First-principles data

Formula	Symmetry	Case	Functional	Atomic volume [Å³/atom]	experiment
RuTa2	#139	-	HSE06	16	-
TiCu4Te4	#121	under 2 GPa	PBEsol	22	-
CdSiP2 chalcopyrite	-	uniaxial strain ε = +3.6% along [110]	PBEsol	21	-
AlInPd2	#194	-	r2SCAN	17	-
SnGaMg4	#123	-	r2SCAN	24	-
Ga2MoNaF6	#225	-	r2SCAN	15	-
Sr6SiGeO2	#44	under 2 GPa	HSE06	25	-
Cu3Rb2KAsP	#160	-	PET-MAD-S 1.6 (machine-learned potential)	26	-
SnTaTiSe6	#156	-	HSE06+D3(BJ)	22	-
Sc4S	#166	-	r2SCAN	23	-
GaAlBaO4	#1	-	SevenNet-0 (machine-learned potential)	16	-
In4GaSb5	R3m	-	PBEsol	33	-
NiAs-type AlAs	P63/mmc	-	PET-MAD-S 1.6 (machine-learned potential)	18	AlAs (F-43m): volume = 22.67 Å³/atom (diffraction)
Pt3Hf5	#115	uniaxial strain ε = +1% along [001]	PBEsol	18	-
Ca6S5	#12	-	PET-MAD-S 1.6+D3(BJ) (machine-learned potential)	24	-
Ge3Sn	#115	-	optPBE-vdW	27	-
Si3Ge2Sn	#156	uniaxial strain ε = -2.4% along [0001]	HSE06	23	-
Nb5TaS6	#162	(0001) biaxial strain, ε = +3%	MACE-MPA-0 (machine-learned potential)	16	-
Zn4HgCdS4Se2	#8	-	Stillinger-Weber (force field)	22	-
Hg3La2Ba	#123	-	HSEsol	31	-
BiAuBa2	#225	-	PET-OMat-S (machine-learned potential)	37	-
AlPd2	#12	-	N12	15	-
Ga2LuGe2	#139	-	r²SCAN+D3(BJ)-ATM	20	-
SnHf2Sb3	#115	-	PET-OMAD-S (machine-learned potential)	23	-
ScBr2Cl	#1	-	PET-OMat-S+D3(BJ) (machine-learned potential)	29	-
CdCa5	#123	-	r2SCAN	38	-
pyrochlore Sc2Si2O7	Fd-3m	at 2 GPa	HSE06	9	Sc2Si2O7 (C2/m) at ambient pressure: volume = 11.47 Å³/atom (diffraction)
BiY2O2	#139	uniaxial strain ε = +1.5% along [100]	HISS	20	-
wurtzite BeSe	P63mc	-	GFN1-xTB (tight binding)	17	-
Ni2IrY3	#123	-	HSE06	19	-
MgCdVO4	Cm	-	OFR2	12	-
Hf3Te2SeH3I3	#8	-	HSE06+D3	22	-